First-principles data

| Crystal | Symmetry | System | experiment | Method | Computed bandgap [eV] |
|---|---|---|---|---|---|
| KNaLa2Ti4O12 | #44 | - | - | PBE0 | 4.34 |
| SnSSe | Pm | - | SnSSe (alloy, P-3m1): band gap 1.59 eV (nanostructure, diffuse reflectance) | HSE06@PBE | 1.41 |
| ZrSSe | #156 | - | ZrSSe (alloy, P-3m1): band gap 1.32 eV (optical absorption) | HSE06@PBE | 1.51 |
| Al2CO (aluminum monoxycarbide) | #187 | (11-20) face, 3.4 Å thick film | - | HSE06@PBE | 3.17 |
| NiAl (nickel monoaluminide) | #166 | (11-20) face, 6.8 Å thick film | bulk NiAl (CsCl structure, Pm-3m): band gap 0 eV (metallic, no gap) | PBE | 0.00 |
| Sc3Ga2Al3N8 | #6 | - | - | HSE06 | 4.07 |
| Ba2CaNBi | #123 | - | - | HSE06 | 0.15 |
| CsY | - | thin (10-10)-oriented layer, ~8 Å thick, outermost Cs replaced by K | - | LDA | 0.00 |